Simulation summary

At the DFT (r2SCAN) level, LaZn2Ge2 (P4/nmm) shows a nearest neighbours (Zn–Ge) of 2.44 Å and a nearest neighbours (La–Ge) of 3.31 Å.
According to DFT (r2SCAN), Li2EuGeS4 (I-42m) has a net moment of 0.00 μB/atom.
At the r²SCAN+U level, SrCuPuO5 (C2/c) shows a computed band gap of 0.63 eV.
According to DFT (r2SCAN), GdNiAl2 (Cmcm) has a unscreened plasma energy of free electrons of 3.83 eV, a least unscreened plasma energy over polarisations of 3.29 eV, a lowest plasmon of 14.77 eV, a plasmonic quality −ε1/ε2 at 633 nm of 0.01, a sunlight absorbed by an opaque piece of 44 % and a daylight through a 10 nm film of 24 %.
At the DFT (r2SCAN) level, MnFeCoAl (F-43m) shows a permittivity at 633 nm (ε1) of 5.2 and a permittivity at 633 nm (ε2) of 27.
According to r²SCAN+rVV10, C24H10Br2F8N4 (P-1) has a computed band gap of 2.07 eV.
At the r²SCAN+rVV10 level, CaAgIn2Br5 (Cmc21) shows a nearest neighbours (Ag–Br) of 2.59 Å, a nearest neighbours (Ca–Br) of 2.89 Å and a nearest neighbours (In–Br) of 3.17 Å.
According to DFT (r2SCAN), Cu8GeS6 (Pmn21) has a volume of 15.8 Å³/atom. When it is measured, the volume is 16.15 Å³/atom (293 K, diffraction).